Computed values

Within r²SCAN, a (110) slab of rutile germanium oxide in No. 136 (6.3 Å thin film) is found to have a valence band maximum below the vacuum level of 8.5 eV.
Within r2SCAN+D3(BJ), the (100) surface of AlCu in C2/m (7.6 Å film) is found to have an electronic density of states near the Fermi level (within about 0.2 eV) of 0.415 states/eV per atom.
A (010) slab of CoNi2Pt2 in No. 44 (3.6 Å thin film) was studied in r²SCAN, where its work function φ equals 4.9 eV.
Cl2INa3 in No. 164 (+2.4% biaxial strain in the (0001) plane, indexed on the ordered cell) was studied in HSEsol, where its calculated widest DOS gap near the Fermi level EF equals 4.035 eV and its calculated energy gap between occupied and unoccupied states equals 4.035 eV.
A (010) slab of lutetium sesquiselenide (Lu2Se3) in No. 71 (8.3 Å thin film) was studied in PBE0@PBE, where its valence band maximum below the vacuum level equals 6.4 eV.
L10 AuCu in No. 123 was studied in GGA-PBE, where its unit-cell edge length a equals 2.858 Å and its c-axis length equals 3.670 Å. In the lab, AuCu (P4/mmm) shows a = 2.8, c = 3.67 Å (diffraction).
A (111) slab of trilithium antimonide (Li3Sb) in No. 221 (4.7 Å thin film) was studied in LDA, where its average nearest-neighbor distance ⟨dNN⟩ equals 2.781 Å, its slab thickness d between the centres of the outermost atoms equals 2.315 Å and its shortest interatomic distance d_min equals 2.773 Å.
Within GGA-PBE, a (010) slab of tantalum(V) oxide (Ta2O5) in No. 59 (19.7 Å thin film) is found to have an electron affinity of 4.5 eV. Measurements on Ta2O5 (phase not stated) find an electron affinity of 3.3 eV.
As_S (next to 3 W) in MoS4W in No. 187 (1-in-16 replacement) was studied in r2SCAN+rVV10, where its energy of substitution equals 2.2 eV.
The (001) surface of TiGeSi in C2/c (6.5 Å film) was studied in LDA (remark: doubtful: it includes the strain energy of another functional's geometry), where its γ_surf equals 2.1 J m-2.
Within GGA-PBE, a (10-10) slab of platinum dibismuthide (PtBi2) in No. 157 (17.3 Å thin film) is found to have a work function φ of 4.1 eV.
Within GGA-PBE, a (001) film of ScN (about 11 Å thick, with Al for the outermost Sc) is found to have an electron affinity of 5.0 eV.
Al5Ga3Sb8 in No. 8 was studied in PET-OMat-S+D3(BJ) (machine-learned potential), where its arithmetic mean of the Voigt and Reuss shear moduli equals 28.72 GPa, its Young's modulus (Voigt–Reuss–Hill average) equals 72.61 GPa, its Hill-averaged Poisson ratio equals 0.264, its empirically predicted hardness HV equals 4.337 GPa, its longitudinal acoustic velocity (polycrystalline average) equals 4.360 km s⁻¹ and its isotropic aggregate VS equals 2.469 km s⁻¹.
Within GGA-PBEsol, hafnium titanate (HfTiO4) in No. 26 is found to have an ε(0) of 15. Measurements on HfTiO4 (phase not stated) find a static permittivity of 34.6 (ceramic, furnace-cooled (low) form).
A thin film exposing the (100) face of tungsten monophosphide (WP) (~8 Å thick, outermost P replaced by Sb) was studied in GGA-PBEsol, where its work function φ equals 4.7 eV.
Within GGA-PBEsol, the (001) surface of NaCO2 in P21/c (20.8 Å film) is found to have a γ_surf of 1.8 J m-2.
Within r²SCAN, neutral La_Y in B4C4LaY in No. 83 (40 atoms/cell) is found to have an electronic density of states near the Fermi level (within about 0.4 eV) of 0.177 states/eV per atom.
Sn_Al (site 5 of 5) in Al10MoW in No. 149 (1-in-30 replacement) was studied in GGA-PBE, where its unit-cell edge length a equals 4.943 Å, its c-axis length equals 8.915 Å, its average of the 12 shortest interatomic distances from the doping site equals 2.862 Å and its relative change in volume per atom equals 1.420 %.
A (11-20) slab of hexagonal antiperovskite Ba3NSb (15.2 Å thin film) was studied in HSE, where its electron affinity equals 1.7 eV.
The (0001) surface of β-Si3N4 in P63/m (4.4 Å film) was studied in r²SCAN (remark: doubtful: it includes the strain energy of another functional's geometry), where its γ_surf equals 3.2 J m-2. Experiment gives Si3N4 (phase not stated) a mean surface energy of 1.8 J/m² (clean powder surface).
The (11-20) surface of wurtzite ZnSe in P63mc (6.1 Å film) was studied in GGA-PBEsol (remark: doubtful: it includes the strain energy of another functional's geometry), where its γ_surf equals 0.5 J m-2. Measurements on ZnSe (F-43m) find a surface energy of 0.6 J/m² ((110) face, fracture energy, fracture experiments).
B2 ruthenium monoaluminide in No. 221 was studied in WC, where its electronic density of states near the Fermi level (within about 0.4 eV) equals 0.734 states/eV per atom.
Within PBE+D3(BJ), a 2D sheet of indium(II) selenide (InSe) in No. 160 (1 ML) is found to have a mh* (harmonic average over directions) of 3.778 mₑ.
Within LDA, AsCuGe in No. 216 is found to have an electronic density of states near the Fermi level (within about 0.4 eV) of 0.260 states/eV per atom.
Within r²SCAN, a (0001) slab of hexagonal vanadium disilicide (4.2 Å thin film) (remark: doubtful: it includes the strain energy of another functional's geometry) is found to have a γ_surf of 2.2 J m-2.
Within SCAN, a (110) slab of chalcopyrite copper aluminium disulphide (9.4 Å thin film) (remark: doubtful: it includes the strain energy of another functional's geometry) is found to have a γ_surf of 0.6 J m-2.
AlInO3 in No. 12 was studied in GGA-PBE, where its electron effective mass m* equals 0.29 mₑ.
A (010) slab of tricobalt boride (Co3B) in No. 62 (9.8 Å thin film) was studied in LDA, where its work function φ equals 4.1 eV.
Within GGA-PBE, the (010) surface of RhWO2S2 in Cmmm (12.0 Å film) is found to have an electronic density of states near the Fermi level (within about 0.2 eV) of 0.649 states/eV per atom.
Within GGA-PBEsol, CoCu in P-3m1 is found to have a bulk modulus of 194 GPa.
Within HSE06@PBE, a sheet of WMoSe4 in C2/m (2 layers) is found to have a valence band maximum below the vacuum level of 5.2 eV.
Within GGA-PBE, GaN6Sc4Y in No. 5 is found to have an average nearest-neighbor distance around Sc (CN = 6) of 2.264 Å.